Computed values

* ZnI2 in P-3m1: HSE06+BSE Eb^exc of the direct-exciton ground state 0.493 eV, BSE refractive index at 589 nm 2.551
* CaRu2GeP in I4mm: PBEsol mean atomic volume 16.6 Å^3/atom
* SrAuZn2Ge in I4mm: HSE06 near-Fermi-level density of states (DOS, window half-width ≈ 0.2 eV) 0.264 states/eV per atom
* IrCuAl2 in Cmme: HSE06 near-Fermi-level density of states (DOS, window half-width ≈ 0.4 eV) 0.058 states/eV per atom
* Cu2P in Fm-3m: SG4 Debye temperature (elastic) 398.0 K
* NaGaIn2Cl6 in R-3: r2SCAN (remark: without LO-TO splitting) highest optical phonon frequency at Γ 296 1/cm
* Sc2BiAsO6 in R3m: MACE-MPA-0 (machine-learned potential) minimum optical phonon frequency ω_min at the Γ point (imaginary modes negative) 37.46 1/cm
* wurtzite CdTe in P6_3mc, ε_[0001] = +0.5%, uniaxial: LDA (remark: without LO-TO splitting) highest optical phonon frequency at Γ 153 1/cm [expt.: unstrained CdTe (F-43m): highest zone-centre phonon = 141 cm⁻¹ (Raman scattering)]
* ZnTl2Se4 in P-42m: r2SCAN CBM effective mass 0.07 m_e
* AgInS2 in R3m: HSE06 calculated Eg 0.00 eV [expt.: AgInS2 (chalcopyrite, I-42d): band gap = 1.87 eV (direct)]
* ZrNbBi in I4/mmm: HSE06 minimum optical phonon frequency ω_min at the Γ point (imaginary modes negative) 71.46 1/cm
* K3TaSeTe3 in R3m, ε_[1-100] = +1.6%, uniaxial: HSE06 unit-cell parameter a 12.39 Å, c-axis length 7.096 Å, density ρ 4.079 g cm⁻³, average nearest-neighbor distance ⟨dNN⟩ 2.809 Å, shortest bond length from K to its first coordination sphere 3.268 Å, largest K–ligand distance in the first coordination shell 3.698 Å